* LiZnP (F-43m): HSE06@PBE computed band-gap energy 1.91 eV; vs measured: band gap 2.04 eV (optical measurement at room temperature)
* cubic LaZn (Pm3̄m), -0.5% isotropic strain within the (110) plane: revPBE computed band-gap energy 0.00 eV; vs measured: unstrained LaZn (B2, Pm-3m): band gap 0 eV (a metal, no gap)
* zinc-blende CdTe (F-43m): PBEsol average κL at 300 K 6.475 W/mK, κl,avg (300 K, no isotope scattering) 6.636 W/mK; vs measured: thermal conductivity 0.06 W/(cm K) (300 K)
* NbZr2CN2 (P3m1): PBEsol (remark: without LO-TO splitting) highest-frequency Γ mode without LO–TO splitting 614 cm-1